{"formula": "Ca2VNi2", "sg": "C2/m", "xc": "PBEsol+DMFT", "maximum PM-phase persistent d-shell moment [Bohr magnetons]": 2.802, "max. d-shell μ_inst [Bohr magnetons]": 3.170}
{"formula": "Ti2RuAl3", "sg": "P3m1", "xc": "DFT (r2SCAN)", "ρ0 × λ (∥ c) [10⁻¹⁶ Ω m²]": 23.87}
{"formula": "MgGa2Te3Se", "sg": "P1", "xc": "DFT (r2SCAN)", "B0 [GPa]": 31}
{"formula": "MgZn3O2S2", "sg": "C2", "xc": "TPSS", "remark": "doubtful: it includes the strain energy of another functional's geometry", "mixing energy relative to Zn2OS and Mg2OS in the I-42d structure [meV atom⁻¹]": -3.257}
{"formula": "SbB3P2As2", "sg": "P3m1", "xc": "DFT (LDA)", "mean density of states in a window of roughly ±0.2 eV centred on EF [states/eV per atom]": 0.119}
{"formula": "LaAg2GeSi", "sg": "I4mm", "xc": "DFT (LDA)", "mean density of states in a window of roughly ±0.2 eV centred on EF [states/eV per atom]": 0.243}
{"formula": "PbSi3Ge4", "sg": "R3m", "xc": "v2-sregTM", "mean density of states in a window of roughly ±0.2 eV centred on EF [states/eV per atom]": 0.133}
{"formula": "NaTlIn2Cl4", "sg": "P2/m", "xc": "DD-RSH-CAM", "calculated minimum direct energy gap [eV]": 2.856}
{"formula": "In4AlSb3P2", "sg": "Cm", "xc": "BEEF-vdW", "mixing energy relative to In4AlSb5 and In4AlP5 in the Imm2 structure [meV atom⁻¹]": 37.38}
{"formula": "Ba2Bi3", "sg": "Immm", "case": "+2% (001) biaxial strain", "xc": "r²SCAN+D3(BJ)", "mean atomic volume [Å³/atom]": 39.7, "lab value": "unstrained Ba2Bi3 (Immm): volume 38.43 Å³/atom (293 K, diffraction)"}
{"formula": "Hf3ZrGe4Sb4", "sg": "I4mm", "case": "at 4 GPa", "xc": "DFT-PBEsol", "remark": "without LO-TO splitting", "top zone-centre optical mode [cm⁻¹]": 240}
{"formula": "AgC2N3", "sg": "Cmcm", "xc": "MACE-MPA-0+D3(BJ) (machine-learned potential)", "remark": "doubtful: it relaxed to a cell whose proportions differ from the given one's by over 8%", "frequency of the lowest Γ-point optical mode (negative values denote imaginary frequencies) [cm⁻¹]": 16.94}
{"formula": "CuHg2GaS4", "sg": "I-4", "xc": "HISS", "mh* (harmonic average over directions) [m0]": 0.356}
{"formula": "LaAlTa2O8", "sg": "Imm2", "xc": "PET-OMat-S (machine-learned potential)", "G_Hill [GPa]": 47.06, "E_VRH [GPa]": 127.3, "Voigt-Reuss-Hill Poisson ratio ν_VRH": 0.353, "vL (polycrystal) [km s⁻¹]": 5.539, "transverse acoustic velocity vT in polycrystalline form [km s⁻¹]": 2.639, "ΘD (elastic) [K]": 371.8}
{"formula": "Ta7Ir", "sg": "I4/mmm", "xc": "DFT (r2SCAN)", "calculated bandgap energy [eV]": 0.00}
{"formula": "CsZnSb", "sg": "P6_3/mmc", "xc": "DFT-PBEsol", "E_form [eV atom⁻¹]": -0.37}
{"formula": "K2AuCuSe2", "sg": "C2/m", "xc": "r²SCAN+D3(BJ)-ATM", "calculated bandgap energy [eV]": 1.55}
{"formula": "Sr2Ir2GaGe", "sg": "P4mm", "xc": "DFT (LDA)", "mean density of states in a window of roughly ±0.2 eV centred on EF [states/eV per atom]": 0.521}
{"formula": "TiIr", "sg": "Cmmm", "xc": "AM05", "E_form [eV atom⁻¹]": -0.85}
{"formula": "Cs2TeO4", "sg": "I4/mmm", "xc": "DFT-PBEsol", "remark": "doubtful: it relaxed to a cell whose proportions differ from the given one's by over 8%", "mh* (harmonic average over directions) [m0]": 1.633, "G_Hill [GPa]": 29.35, "E_VRH [GPa]": 71.30, "C11 [GPa]": 148.3, "C12 [GPa]": 25.90}
{"formula": "TiSn2Se6", "sg": "C2/m", "xc": "DFT (r2SCAN)", "remark": "doubtful: it includes the strain energy of another functional's geometry", "E_form [eV atom⁻¹]": -0.67}
{"formula": "ScBr2Cl", "sg": "C2/m", "xc": "rVV10", "E_form [eV atom⁻¹]": -2.13}
{"formula": "ScPt2Ag", "sg": "I4/mmm", "xc": "DFT (r2SCAN)", "ρλ figure of merit for basal-plane transport [10⁻¹⁶ Ω m²]": 15.24, "ρ0 × λ (∥ c) [10⁻¹⁶ Ω m²]": 12.69}
{"formula": "TaNb2W3", "sg": "P2/m", "xc": "SevenNet-l3i5 (machine-learned potential)", "maximum phonon frequency at Γ (simulation cell) [cm⁻¹]": 225.6}